Computed values

crystal & symmetry & system & functional & remark & result & experimental value \\
\hline
orthorhombic tridymite (SiO$_{2}$) & C222$_{1}$, #20 & Ga substituting for Si, 1/12 substitution & HSE06 & - & calculated largest gap near E$_{F}$ 6.477 eV; calculated energy of the lowest unoccupied state relative to the highest occupied state 0.310 eV; total magnetic moment per cell 1 μ_B; largest local spin magnetic moment μ$_{spin}$ 0.253 μ_B & undoped SiO2 (phase not stated): band gap 8.8 eV \\
ordered Sn$_{0.5}$Ge$_{0.5}$S$_{0.25}$Se$_{0.75}$ & Pm, #6 & - & LDA & - & hole effective mass (harmonic mean over directions) 0.259 m_0 & - \\
face-centered cubic Pt & - & - & r²SCAN & - & volume 15.3 Å^3/atom & volume 15.09 Å³/atom (diffraction) \\
(100)-oriented TiVO$_{4}$ surface & Cmmm, #65 & slab thickness = 12.9 Å & PBEsol & - & surface energy γ 0.42 J/m^2 & - \\
t-HfO$_{2}$ & - & - & MACE-MPA-0+D3(BJ) (machine-learned potential) & - & volume 11.0 Å^3/atom & HfO2 (P21/c): volume 11.53 Å³/atom (diffraction) \\
MgZnSSe & Cm & - & PBE & - & unit-cell parameter a 6.981 Å; unit-cell parameter b 4.030 Å; length of lattice vector c 7.039 Å; crystal density 3.567 g/cm^3; mean nearest-neighbor separation 2.451 Å; mean separation ⟨d⟩ between zinc and its 4 closest neighbors 2.444 Å & - \\
ordered PtSi$_{0.25}$Ge$_{0.75}$ & I4mm, #107 & - & r²SCAN & - & crystal density 13.59 g/cm^3; mean nearest-neighbor separation 2.478 Å; unit-cell parameter a 4.997 Å; length of lattice vector c 10.05 Å; mean separation ⟨d⟩ between platinum and its 6 closest neighbors 2.578 Å & - \\
Ga$_{2}$CS & R3m, #160 & neutral Ga monovacancy (3-fold site), 28-atom cell, chemical potentials of the pure elements & rVV10 & doubtful: it includes the strain energy of another functional's geometry & energy of formation 4.66 eV & - \\
Si & Pm-3m, #221 & - & RPBE & - & density of states within about 0.4 eV of the Fermi energy 0.471 states/eV per atom & - \\
Cu2O & Pn-3m & (111) surface, 4.9 Å film & PBEsol & - & surface energy γ 0.90 J/m^2 & - \\
TiSi & - & slab model of the (010) surface, t ≈ 10 Å, outermost Ti atoms replaced with Mo & SCAN & - & work function Φ 4.22 eV & - \\
(11-20)-oriented SrAlGeH surface & P3m1, #156 & slab thickness = 8.5 Å & PET-OMAD-S (machine-learned potential) & - & surface energy γ 0.95 J/m^2 & - \\
InTe & R3m & sheet, 1 layer & PBE+D3(BJ) & - & calculated energy gap 1.67 eV & InTe (P63/mmc): band gap 1.8 eV (film, 2 layers, scanning tunnelling spectroscopy) \\
(110)-oriented ordered Sn$_{0.25}$Si$_{0.25}$Ge$_{0.5}$ surface & I-42d, #122 & 6.2 Å slab, dangling bonds saturated with H & PBEsol & - & E$_{vac}$ − E$_{VBM}$ 4.66 eV & - \\
NaFeO$_{2}$ & C2/m, #12 & Ni substituting for Fe, 1/8 substitution & PBE & doubtful: the moment doesn't fit the electron count, so bands are partly filled on this k-mesh & total magnetic moment per cell 2.965 μ_B; largest local spin magnetic moment μ$_{spin}$ 3.549 μ_B & - \\
HfWTe8 & P422 & (110) surface, 14.0 Å film & PBE & - & work function Φ 3.99 eV & - \\